Computed values

We ran r²SCAN+rVV10 on FeSbTe (P21/c) and found that its cell volume per atom is 20.1 A^3/atom.
Measurements on Ni7Ca2P4 (Pmn21) find a volume of 13.61 Å³/atom (diffraction). We ran r²SCAN on Ni<sub>7</sub>Ca<sub>2</sub>P<sub>4</sub> (Pmn2<sub>1</sub>) and found that its cell volume per atom is 13.2 A^3/atom.
We ran r²SCAN on Hf<sub>2</sub>GeAs<sub>3</sub> (P-4m2) and found that its cell volume per atom is 18.6 A^3/atom.
When InSrBaSbO<sub>6</sub> (F-43m) is calculated with r²SCAN, the cell volume per atom is 13.9 A^3/atom.
When AcSiS<sub>3</sub> (P2<sub>1</sub>/c) is calculated with r²SCANh, the cell volume per atom is 24.9 A^3/atom.
In experiments on HfN (Fm-3m), the volume is 11.53 Å³/atom (diffraction). We ran r²SCAN on WC-type HfN and found that its cell volume per atom is 12.0 A^3/atom.
We ran r²SCAN+rVV10 on Li2PbGeS4 (I-42m) and found that its cell volume per atom is 20.6 A^3/atom.
When CNAS (NbAl<sub>3</sub>Ca<sub>3</sub>Si<sub>2</sub>O<sub>14</sub>) is calculated with r²SCAN, the cell volume per atom is 11.9 A^3/atom.
We ran r²SCAN on PuFeAl (P-62m) and found that its cell volume per atom is 18.4 A^3/atom.
We ran r²SCAN on CoCaIO<sub>6</sub> (P312) and found that its cell volume per atom is 12.1 A^3/atom.
Experiment gives Ni3V2O8 (Cmce) a volume of 10.65 Å³/atom (diffraction). When Ni3V2O8 (Cmce) is calculated with r²SCAN, the cell volume per atom is 10.5 A^3/atom.
Experimentally, ZnP2O6 (C2/c) has a volume of 11.31 Å³/atom (diffraction). When alpha-ZnP<sub>2</sub>O<sub>6</sub> (C2/c) is calculated with r²SCANh, the cell volume per atom is 11.3 A^3/atom.
We ran HSE06+D3 on Ag<sub>2</sub>GeTe<sub>3</sub> (Cmc2<sub>1</sub>) and found that its cell volume per atom is 29.7 A^3/atom.
When Ta<sub>2</sub>Cu<sub>2</sub>O<sub>7</sub> (C2/c) is calculated with r²SCAN+U, the cell volume per atom is 13.6 A^3/atom.
We ran r²SCAN on Hf<sub>2</sub>CBi (P6<sub>3</sub>/mmc) and found that its cell volume per atom is 18.1 A^3/atom.
We ran r²SCANh on Mo<sub>2</sub>WO<sub>6</sub> (P2<sub>1</sub>/c) and found that its cell volume per atom is 10.9 A^3/atom.